Calculated properties

Measurements on Ba2S3 (I41md) find a density of 4.13 g/cm³ (single crystal, X-ray density, X-ray diffraction). According to r2SCAN+rVV10, tetragonal Ba2S3 [I41md] has a volumetric mass density of 4.33 g/cm^3, an energy relative to the most stable decomposition products of 39 meV per atom and a cohesive energy (E_coh) of 4.69 eV per atom.

At the r2SCAN+rVV10 level, rhombohedral CdIn4As4S [R3m] shows a volumetric mass density of 5.44 g/cm^3, an energy relative to the most stable decomposition products of 13 meV per atom and a cohesive energy (E_coh) of 3.16 eV per atom.

At the r2SCAN+rVV10 level, monoclinic Zn2TeO5 [C2/c] shows a volumetric mass density of 6.36 g/cm^3, an energy relative to the most stable decomposition products of 15 meV per atom and a cohesive energy (E_coh) of 3.93 eV per atom.

At the DFT (r2SCAN) level, pyrochlore Yb2Sn2O7 shows a volumetric mass density of 8.41 g/cm^3, an energy relative to the most stable decomposition products of -40 meV per atom and a cohesive energy (E_coh) of 5.41 eV per atom.

Experimentally, Y5Si4 (phase not stated) has a density of 4.51 g/cm³ (X-ray). At the DFT (r2SCAN) level, orthorhombic Y5Si4 [Cmce] shows a volumetric mass density of 4.32 g/cm^3, an energy relative to the most stable decomposition products of 16 meV per atom, a cohesive energy (E_coh) of 5.20 eV per atom and a Fermi-level density of states of 0.43 per eV per atom.

In experiments on InSb (F-43m), the cohesive energy is 2.81 eV per atom (with the zero-point energy taken out). In experiments on InSb (zincblende, F-43m), the density is 5.7751 g/cm³ (300 K). According to r2SCAN+rVV10, zinc-blende InSb [F-43m] (no spin) has a volumetric mass density of 5.67 g/cm^3 and a cohesive energy (E_coh) of 2.92 eV per atom.

According to DFT (r2SCAN), orthorhombic SrSn2O3 [Pnma] has a volumetric mass density of 5.52 g/cm^3, an energy relative to the most stable decomposition products of 173 meV per atom and a cohesive energy (E_coh) of 4.67 eV per atom.

At the DFT (r2SCAN) level, LiPdGa2 [Fm-3m] shows a volumetric mass density of 7.37 g/cm^3, an energy relative to the most stable decomposition products of 8 meV per atom, a cohesive energy (E_coh) of 3.36 eV per atom and a Fermi-level density of states of 0.20 per eV per atom.

At the DFT (r2SCAN) level, orthorhombic Y7Al2Te2 [Imm2] shows a volumetric mass density of 4.90 g/cm^3, an energy relative to the most stable decomposition products of 22 meV per atom, a cohesive energy (E_coh) of 4.45 eV per atom and a Fermi-level density of states of 0.46 per eV per atom.

At the DFT (PBEsol) level, cubic MgHf3N4 [Pm-3m] shows a volumetric mass density of 11.47 g/cm^3, an energy relative to the most stable decomposition products of -17 meV per atom and a Fermi-level density of states of 0.15 per eV per atom.

At the r2SCAN+rVV10 level, cubic SrNi4Bi12 [Im-3] shows a volumetric mass density of 10.50 g/cm^3, a cohesive energy (E_coh) of 3.16 eV per atom and a Fermi-level density of states of 0.52 per eV per atom.

According to DFT (r2SCAN), tetragonal Fe4Ni15Sn [P4/mmm] has a volumetric mass density of 9.05 g/cm^3, an energy relative to the most stable decomposition products of 13 meV per atom, a cohesive energy (E_coh) of 4.70 eV per atom and a Fermi-level density of states of 0.57 per eV per atom.

At the DFT (r2SCAN) level, cubic LiAg26F27 [Fm-3m] shows a volumetric mass density of 6.99 g/cm^3, an energy relative to the most stable decomposition products of 25 meV per atom and a cohesive energy (E_coh) of 3.04 eV per atom.

According to r2SCAN+rVV10, monoclinic Ag2MgGeSe4 [Pc] has a volumetric mass density of 5.13 g/cm^3, an energy relative to the most stable decomposition products of 27 meV per atom and a cohesive energy (E_coh) of 3.40 eV per atom.

According to DFT (r2SCAN), monoclinic NiCu4Al5 [C2/m] has a volumetric mass density of 5.54 g/cm^3, an energy relative to the most stable decomposition products of 31 meV per atom, a cohesive energy (E_coh) of 4.13 eV per atom and a Fermi-level density of states of 0.23 per eV per atom.

According to DFT (r2SCAN), cubic Ta2WRe [Fm-3m] has a volumetric mass density of 18.45 g/cm^3, an energy relative to the most stable decomposition products of 16 meV per atom, a cohesive energy (E_coh) of 8.17 eV per atom and a Fermi-level density of states of 0.42 per eV per atom.

According to hybrid DFT (HSE06), monoclinic Sn5Te6 [C2/m] has a volumetric mass density of 6.29 g/cm^3 and an energy relative to the most stable decomposition products of 26 meV per atom.

According to DFT (r2SCAN), tetragonal La4Bi2Te [I4/mmm] has a volumetric mass density of 7.43 g/cm^3, an energy relative to the most stable decomposition products of 16 meV per atom, a cohesive energy (E_coh) of 4.51 eV per atom and a Fermi-level density of states of 0.65 per eV per atom.

According to DFT (r2SCAN), Y2Hf2O7 pyrochlore has a volumetric mass density of 7.51 g/cm^3, an energy relative to the most stable decomposition products of 34 meV per atom and a cohesive energy (E_coh) of 7.55 eV per atom.

At the DFT (r2SCAN) level, orthorhombic Hf3ZnN [Cmcm] shows a volumetric mass density of 12.53 g/cm^3, an energy relative to the most stable decomposition products of -48 meV per atom, a cohesive energy (E_coh) of 6.05 eV per atom and a Fermi-level density of states of 0.61 per eV per atom.

In experiments on ZrO2 (baddeleyite, P21/c), the density is 5.69 g/cm³ (pigment, specific gravity). In experiments on ZrO2 (monoclinic, P21/c), the cohesive energy is 7.63 eV per atom (atomization enthalpy at 298 K, thermochemical cycle). At the DFT (r2SCAN) level, antipolar orthorhombic ZrO2 shows a volumetric mass density of 6.04 g/cm^3, an energy relative to the most stable decomposition products of 13 meV per atom and a cohesive energy (E_coh) of 7.52 eV per atom.

At the DFT (r2SCAN) level, orthorhombic HgNb15N16 [Fmm2] shows a volumetric mass density of 8.69 g/cm^3, an energy relative to the most stable decomposition products of 179 meV per atom, a cohesive energy (E_coh) of 6.52 eV per atom and a Fermi-level density of states of 0.33 per eV per atom.

At the DFT (r2SCAN) level, rhombohedral CaCu4P2 [R-3m] shows a volumetric mass density of 5.74 g/cm^3, an energy relative to the most stable decomposition products of 38 meV per atom, a cohesive energy (E_coh) of 3.97 eV per atom and a Fermi-level density of states of 0.19 per eV per atom.

At the DFT (r2SCAN) level, VAu4 [I4/m] shows a volumetric mass density of 16.38 g/cm^3, an energy relative to the most stable decomposition products of 17 meV per atom and a cohesive energy (E_coh) of 3.76 eV per atom.

According to r2SCAN+rVV10, monoclinic Zn2As2O7 [C2/c] has a volumetric mass density of 4.92 g/cm^3, an energy relative to the most stable decomposition products of 11 meV per atom and a cohesive energy (E_coh) of 4.20 eV per atom.

Experimentally, ZrNI (FeOCl type, Pmmn) has a density of 5.31 g/cm³ (X-ray density, X-ray powder diffraction). According to optB86b-vdW, beta-ZrNI has a volumetric mass density of 6.12 g/cm^3 and an energy relative to the most stable decomposition products of -116 meV per atom.

According to DFT (r2SCAN), monoclinic Y2Ni2Cu15 [C2/m] has a volumetric mass density of 8.24 g/cm^3, an energy relative to the most stable decomposition products of 5 meV per atom, a cohesive energy (E_coh) of 4.13 eV per atom and a Fermi-level density of states of 0.32 per eV per atom.

According to DFT (r2SCAN), NaBiTe2 [R-3m] has a volumetric mass density of 6.13 g/cm^3, an energy relative to the most stable decomposition products of -57 meV per atom and a cohesive energy (E_coh) of 2.62 eV per atom.

At the DFT (r2SCAN) level, tetragonal IrGa4Al [I4/mcm] shows a volumetric mass density of 8.30 g/cm^3, an energy relative to the most stable decomposition products of 20 meV per atom, a cohesive energy (E_coh) of 4.03 eV per atom and a Fermi-level density of states of 0.39 per eV per atom.

At the r2SCAN+rVV10 level, triclinic Ca8Tm4CuGa4Se20 [P1] (no spin) shows a volumetric mass density of 5.41 g/cm^3 and a Fermi-level density of states of 0.098 per eV per atom.

According to r2SCAN+rVV10, trigonal Ga2Al4O9 [P-3c1] has a volumetric mass density of 4.91 g/cm^3, an energy relative to the most stable decomposition products of 10 meV per atom and a cohesive energy (E_coh) of 6.06 eV per atom.

At the DFT (r2SCAN) level, BaPd3In2 [P6/mmm] shows a volumetric mass density of 8.63 g/cm^3, an energy relative to the most stable decomposition products of 16 meV per atom, a cohesive energy (E_coh) of 3.88 eV per atom and a Fermi-level density of states of 0.26 per eV per atom.